compound, symmetry, case, method, remark, calculated bandgap [eV], lab value
SiO2 (silica), "P6422, #181", -, PBE0@PBE, -, 8.22, SiO2 (phase not stated): band gap = 9.0 eV (300 K)
PbZrO3, P4mm, +1.2% biaxial strain in the (100) plane, rVV10, -, 2.09, -
rock-salt cesium chloride, -, at 6 GPa, HSE06@PBE, -, 5.94, CsCl (Pm-3m) at ambient pressure: band gap = 8.3 eV
ordered Mg0.6Zn0.4O, "I4/mmm, #139", at 5 GPa, LDA, -, 2.65, -
Cs2AgBiBr6 (cesium silver bismuth bromide), "P4/mmm, #123", "+4.5% uniaxial strain along [100], other dimensions held", HSE03, -, 0.00, "unstrained Cs2AgBiBr6 (double perovskite, Fm-3m): band gap = 2.19 eV"
GeTe (germanium telluride), "P63/mmc, #194", -, PW91, -, 0.00, "GeTe (amorphous): optical gap = 0.7 eV (298 K, Tauc extrapolation, optical absorption)"
ordered WSe1.5Te0.5, -, "atomically thin sheet, +1.5% uniaxial strain in its plane, at right angles to a shortest lattice vector", PBE0@PBE, -, 2.44, -
Ga2AlAs3, Cm, Cm order with 44% unlike pairs, PW91, -, 0.71, -
ordered In0.4Ga0.2Al0.4P, "Cm, #8", -, PBE, -, 1.49, -
vanadium ruthenium cobalt silicide V2RuCoSi2, "R-3m, #166", -1% biaxial strain in the (0001) plane, LDA, -, 0.00, -
SiC (silicon carbide), "P63/mmc, #194", -, GFN1-xTB (tight binding), -, 1.55, "SiC (phase not stated): band gap = 2.3 eV (298 K, one of two polymorphs)"
Hf3ZrO8, Pmm2, +1.5% biaxial strain in the (100) plane, PBEsol, -, 4.32, -
marcasite FeTe2, Pnnm, -1% uniaxial strain along [010], RPBE, doubtful: the gap is so narrow that the bands may be crossed or inverted, 0.07, unstrained FeTe2 (Pnnm): band gap = 0.35 eV (electrical transport)
MoB2 (molybdenum diboride), "P63/mmc, #194", -, PW91, -, 0.00, "MoB2 (phase not stated): band gap = 0 eV (a metal, no gap)"
CsCl-type MgAu, -, at 5 GPa, r2SCAN+D3(BJ), -, 0.00, -
ordered In0.5Ga1.5O3, "Cm, #8", at 4.5 GPa, HSE06@PBE, -, 3.53, "In0.5Ga1.5O3 (alloy, monoclinic beta-Ga2O3 type (dominant), C2/m): band gap = 4.55 eV (film)"
ZrTiPd2Sn2, P-4m2, at 2 GPa, GW (G₀W₀@PBE), -, 0.60, -
TiMoS4, P-6m2, on the lattice of WMoS4, PBE+D3(BJ), -, 0.00, -
cadmium nickel bromide CdNi2Br6, -, atomically thin sheet, LDA, -, 0.58, -
rutile TiO2, P42/mnm, +2% uniaxial strain along [001], LDA, -, 1.71, "unstrained TiO2 (rutile, P42/mnm): band gap = 3.0 eV"
WSeTe, -, sheet, HSE06, -, 1.67, -
HfSSe, "P-3m1, #164", at 2 GPa, PBE+D3(BJ), doubtful: the gap is so narrow that the bands may be crossed or inverted, 0.04, -
InGaSb2, P3m1, -2% biaxial strain in the (0001) plane, rSCAN, -, 0.00, "unstrained Ga0.5In0.5Sb (alloy, F-43m): band gap = 0.43 eV"
CuGaPCl, I212121, -, PBEsol, -, 0.84, -
intermetallic RuAl3, "P4/mmm, #123", -, PBE, -, 0.00, -
zirconium tungsten molybdenum nitride Zr3WMo2N6, "P3m1, #156", at 15 GPa, r²SCAN, -, 0.00, -
GeSb2Se4, I-4m2, at 1.5 GPa, HSE03, "doubtful: the step to a band edge, which was taken from another method's bands, may not hold here", 0.00, -
4H-lead iodide, "P63mc, #186", -, HSEsol, -, 2.85, "PbI2 (P63mc): band gap = 2.44 eV (nanostructure, 27 nm, band-edge photoluminescence peak wavelength)"
intermetallic Hf2NiCu, "Amm2, #38", +0.5% biaxial strain in the (001) plane, PBE, -, 0.00, -
MoSTe, "R3m, #160", -, HSE06@PBE, -, 0.75, -
potassium lanthanum hafnium oxide KLaHf2O6, "Fm-3m, #225", at 8 GPa, HSE06, -, 4.73, -
ordered Ge0.5Si2.5N4, "I-4, #82", -, TPSS, -, 3.76, -